DFT results

compound, symmetry, system, method, remark, result, measured
Ti2NbMoN4, Cmmm, -, r²SCAN, -, average volume per atom 10.0 Å³/atom, -
MgZn2O3, I-4m2, +2% biaxial (100) strain at constant perpendicular cell length, HSE06@PBE, -, calculated band-gap energy 3.08 eV, "MgZn2O3 (alloy, P63mc): band gap = 3.99 eV (film, optical transmission)"
InAuPdCu, P3m1, -, GGA-PBE, -, density of states N(E) averaged over approximately EF ± 0.2 eV 0.335 states/eV per atom; average electron speed at the Fermi level 8.036 10⁵ m/s, -
Li2Sn, P63/mmc, -, GGA-PBEsol, -, density of states N(E) averaged over approximately EF ± 0.2 eV 0.290 states/eV per atom, -
tetragonal TlInSe2, -, -, r²SCAN, -, calculated band-gap energy 1.04 eV, band gap = 1.2 eV (indirect)
InGa3As4, P-4m2, -, GGA-PBEsol, -, average volume per atom 24.0 Å³/atom, -
In2AlSb3, P3m1, -, GGA-PBEsol, -, "elastic stiffness constant C44 20.41 GPa; ν_VRH 0.285; empirically estimated Vickers hardness 3.496 GPa; longitudinal wave velocity of the polycrystalline aggregate 3.832 km s⁻¹; speed of sound (shear waves, polycrystal) 2.100 km s⁻¹; ΘD (elastic) 217.8 K", -
Heusler LuNi2Sn, Fm-3m, -, GGA-PBEsol, -, average volume per atom 15.7 Å³/atom, volume = 15.97 Å³/atom (diffraction)
LaYCu2O4, P2/m, -, r²SCAN, -, average volume per atom 16.7 Å³/atom, -
PbFCl-type BaFI, -, -, HSE06@PBE, -, calculated minimum direct band gap 4.823 eV, -
zinc-blende AlP, F-43m, -, B3LYP, -, calculated band-gap energy 3.06 eV, "band gap = 2.42 eV (zincblende, 300 K, indirect)"
ScAgSe2, P-3m1, -, rev-vdW-DF2, -, average volume per atom 21.8 Å³/atom, -
LuAsO4, I41/amd, -, r²SCAN, doubtful: it includes the strain energy of another functional's geometry, E_form -2.61 eV/atom, -
ordered Sr0.5Ca0.5S, P4/mmm, -, GGA-PBEsol, -, crystallographic density Dx 3.226 g/cm³; average nearest-neighbour interatomic distance 2.911 angstrom; mean Ca–neighbor distance (6 nearest neighbors) 2.912 angstrom; mean Sr–neighbor distance (6 nearest neighbors) 2.912 angstrom, -
delta-HAlO2, Pmn2_1, -, PBE+D3(BJ), -, average electron effective mass 0.39 m_e, -
α-Ta2C, P-3m1, -2.4% biaxial strain in the (0001) plane, RPBE, doubtful, average electron speed at the Fermi level 4.085 10⁵ m/s, -
BaTe3, P-421m, -, HSE, "doubtful: the cells may differ in a second way, such as a distortion that only some of them made, so their differences needn't come from the stated change", calculated band-gap energy 1.15 eV, -
B11 ZrAg, P4/nmm, [110] axis strained uniaxially by +2.4%, DFT-LDA, -, density of states N(E) averaged over approximately EF ± 0.2 eV 0.558 states/eV per atom; average electron speed at the Fermi level 4.797 10⁵ m/s; strain energy 5.302 meV per atom; uniaxial stress (tension positive) 3.737 GPa, -
ordered Mg0.5Zn0.5O, R-3m, [1-100] axis strained uniaxially by +1.6%, GGA-PBEsol, -, average volume per atom 9.6 Å³/atom, -
B2 LaCd, -, pressure: 2 GPa, DFT-LDA, -, average volume per atom 26.9 Å³/atom, LaCd (Pm-3m) at ambient pressure: volume = 29.89 Å³/atom (diffraction)
ordered Mg0.5Zn0.5Te, P-4m2, +0.5% (001) biaxial strain, PBE+D3, -, average electron effective mass 0.12 m_e, -
Al3NP2, P3m1, -, GGA-PBEsol, -, lowest Γ-point phonon frequency excluding acoustic modes (imaginary reported as negative) 86.77 cm⁻¹, -
TaWN, P3m1, -, PET-OMat-S (machine-learned potential), -, modulus of rigidity (Hill average) 33.25 GPa; Young's modulus (Voigt–Reuss–Hill average) 95.77 GPa; elastic stiffness constant C11 297.5 GPa; elastic stiffness constant C12 218.5 GPa; elastic stiffness constant C13 262.9 GPa; elastic stiffness constant C33 388.2 GPa, -
half-Heusler ScNiSb, F-43m, +2.4% uniaxial strain along [001], mBJ, -, calculated minimum direct band gap 1.167 eV, -
rock-salt KH, -, -, PET-OMAD-S (machine-learned potential), -, modulus of rigidity (Hill average) 10.78 GPa; Young's modulus (Voigt–Reuss–Hill average) 25.76 GPa; elastic stiffness constant C11 30.97 GPa; elastic stiffness constant C12 5.63 GPa; elastic stiffness constant C44 9.67 GPa; ν_VRH 0.195, -
AgCuIn3, P3m1, -, GGA-PBEsol, without LO-TO splitting, ω_max(Γ) 152 cm⁻¹, -
RbW3, Fm-3m, -, PW91, doubtful: the cell and its end members may not have kept one structure, mixing energy relative to Rb and W in the Im-3m structure 1988 meV per atom, -
TaHfC2, P-3m1, -, GGA-PBEsol, without LO-TO splitting, ω_max(Γ) 644 cm⁻¹, -
zinc-blende BeTe, -, -, PW91, -, average volume per atom 22.8 Å³/atom, -
CoNi3Al4, Im-3m, -, DFT-LDA, -, net spin moment 0.00 μ_B/atom, -
antifluorite Mg2Sn, Fm-3m, at 1.5 GPa, PET-OMAD-S (machine-learned potential), -, modulus of rigidity (Hill average) 23.16 GPa; Young's modulus (Voigt–Reuss–Hill average) 59.50 GPa; elastic stiffness constant C11 71.94 GPa; elastic stiffness constant C12 33.08 GPa; elastic stiffness constant C44 26.05 GPa; ν_VRH 0.285, "Mg2Sn (Fm-3m) at ambient pressure: shear modulus = 34.2 GPa (single crystal, isotropic average of measured single-crystal elastic constants), C11 = 82.4 GPa, C12 = 20.8 GPa, C44 = 36.6 GPa (300 K)"
rock-salt SrSe, Fm-3m, -, GGA-PBE, -, average volume per atom 31.3 Å³/atom, volume = 30.23 Å³/atom (diffraction)